Simulation summary

According to r2SCAN meta-GGA, Cu1 Fe3 O6 [No. 146] has a largest atomic moment of 3.70 μB, a magnetisation of 0.36 T and a lead of parallel spins over the best other order of -199 meV per magnetic atom.
At the r2SCAN meta-GGA level, O8 Ru1 S2 Tl1 [No. 12] shows a largest atomic moment of 0.61 μB, a magnetisation of 0.00 T and a lead of parallel spins over the best other order of -18 meV per magnetic atom.
According to r2SCAN meta-GGA, La1 Mn2 Ni4 [No. 194] has a largest atomic moment of 3.93 μB, a magnetisation of 1.06 T, a size of the spin polarisation at Fermi level of 50 % and a lead of parallel spins over the best other order of 15 meV per magnetic atom.
According to r2SCAN meta-GGA, Ag1 F4 [No. 43] has a largest atomic moment of 0.32 μB, a magnetisation of 0.00 T and a lead of parallel spins over the best other order of -11 meV per magnetic atom.
At the r2SCAN+U level, Mn1 O3 Sb1 [No. 62] (remark: the magnetic order is undecided) shows a largest atomic moment of 3.45 μB, a magnetisation of 0.00 T and a lead of parallel spins over the best other order of -1 meV per magnetic atom.
At the r2SCAN meta-GGA level, Co3 Fe11 Pd2 [No. 221] shows a largest atomic moment of 3.09 μB, a magnetisation of 2.27 T, a size of the spin polarisation at Fermi level of 40 % and a lead of parallel spins over the best other order of 170 meV per magnetic atom.
At the HSE06 hybrid DFT level, CaCrO3 [Pnma] shows a largest atomic moment of 1.63 μB and a magnetisation of 0.00 T. Measurements on CaCrO3 (Pnma) find an ordered moment of 1.2 μB (perovskite, for Cr, quoted experimental value).
According to r2SCAN+rVV10, As2 Be3 Mn4 Te4 [No. 115] has a largest atomic moment of 3.93 μB, a magnetisation of 0.00 T and a lead of parallel spins over the best other order of -475.3 meV per magnetic atom.
According to r2SCAN meta-GGA, Cr1 Ir1 [No. 194] has a largest atomic moment of 2.74 μB, a magnetisation of 0.00 T, a size of the spin polarisation at Fermi level of 0.0 % and a lead of parallel spins over the best other order of -356 meV per magnetic atom.
At the r2SCAN+U+rVV10 level, Cs2Cr2Br5Cl [Cmmm] shows a largest atomic moment of 3.60 μB, a magnetisation of 0.31 T and a lead of parallel spins over the best other order of 4 meV per magnetic atom.
At the r2SCAN meta-GGA level, Ca2 Si4 Y1 [No. 115] shows a largest atomic moment of 0.06 μB, a magnetisation of 0.05 T, a size of the spin polarisation at Fermi level of 9 % and a lead of parallel spins over the best other order of 8.2 meV per magnetic atom.
According to r2SCAN+rVV10, Cl6 Cs2 Na1 V1 [No. 225] (remark: the magnetic order is undecided) has a largest atomic moment of 1.73 μB, a magnetisation of 0.09 T and a lead of parallel spins over the best other order of 1 meV per magnetic atom.
According to r2SCAN meta-GGA, Cu7 O8 [No. 71] has a largest atomic moment of 0.74 μB, a magnetisation of 0.19 T and a size of the spin polarisation at Fermi level of 53 %.
At the r2SCAN meta-GGA level, Co2 La2 P4 Pd1 [No. 115] (remark: the magnetic order is undecided) shows a largest atomic moment of 0.99 μB, a magnetisation of 0.00 T, a size of the spin polarisation at Fermi level of 0.0 % and a lead of parallel spins over the best other order of -2 meV per magnetic atom.
According to r2SCAN meta-GGA, Cu2 Fe1 Hf1 S4 [No. 7] has a largest atomic moment of 3.14 μB, a magnetisation of 0.00 T, a size of the spin polarisation at Fermi level of 0.0 % and a lead of parallel spins over the best other order of -173.5 meV per magnetic atom.
According to r2SCAN meta-GGA, Ag1 Cl6 Ru1 [No. 148] has a largest atomic moment of 1.64 μB, a magnetisation of 0.00 T and a lead of parallel spins over the best other order of -14 meV per magnetic atom.